Simulation summary

| Crystal | Space group | Theory | Formation energy per atom [eV atom⁻¹] | expt. |
|---|---|---|---|---|
| Mg2Ni3Si | R-3m | r²SCAN | -0.44 | - |
| LaCrSbO6 | Cc | r2SCAN+U | -2.47 | - |
| WMn2B4 | Immm | PBEsol | -0.45 | - |
| YAu3Ga2 | Pnma | r²SCAN | -0.57 | - |
| CuSb | P63/mmc | r²SCAN | 0.04 | - |
| Sc3CrO6 | R-3 | r2SCAN+U | -3.56 | - |
| CaFe2O4-type BaDy2S4 | - | HSE06 | -2.39 | - |
| baddeleyite-type NbON | P21/c | optB86b-vdW | -1.95 | - |
| HfFeAl5 | P4/mmm | r²SCAN | -0.34 | - |
| half-Heusler TiPtGe | - | HSEsol | -1.04 | - |
| K2PtO2 | Immm | r²SCAN | -1.20 | - |
| Ca2MgPd2 | Immm | PBEsol | -0.63 | - |
| Sr2SnO4 | Cmce | r2SCAN+rVV10 | -2.72 | - |
| SbTeI | C2/m | rev-vdW-DF2 | -0.23 | formation enthalpy = -55.9 kJ/mol, or -0.193 eV per atom (at 298 K, by electromotive force measurements) |
| Sc2HfN | P63/mmc | r²SCAN | -1.01 | - |
| B19 WIr | - | PBEsol | -0.32 | - |
| L12 NbRu3 | Pm-3m | PBEsol | -0.12 | - |
| normal spinel magnesium orthotitanate | - | r2SCAN+U | -3.19 | formation enthalpy = -2164 kJ/mol (298 K) |
| V4W3Al | Im-3m | r²SCAN | -0.16 | - |
| Li2HfN2 | P-3m1 | r²SCAN | -1.36 | - |
| calcium zirconate | R3c | r²SCAN | -3.58 | CaZrO3 (Pnma): formation enthalpy = -1766.9 kJ/mol (298 K) |
| BiSeCl | Pnma | HSE06+D3 | -0.74 | - |
| ZnGa4As4S | R3m | r2SCAN+rVV10 | -0.52 | - |
| CaF2-type cobalt disilicide | - | PBEsol | -0.58 | formation enthalpy = -102.9 kJ/mol |
| YIr2B2C | I4/mmm | r²SCAN | -0.64 | - |
| PaSc2Fe | Cmcm | r²SCAN | -0.01 | - |
| CsBa2Bi2O7 | I4mm | r²SCAN | -1.87 | - |
| AsHS2 | Cc | r²SCAN | -0.16 | - |
| Y3Ni4Ga4 | Immm | r²SCAN | -0.57 | - |
| Cd2SnSiP4 | I-4 | r²SCAN | -0.23 | - |
| Hg3BeSe4 | P-43m | r2SCAN+rVV10 | -0.37 | - |
| SrPd4Al8 | I4/mmm | revTPSS | -0.64 | - |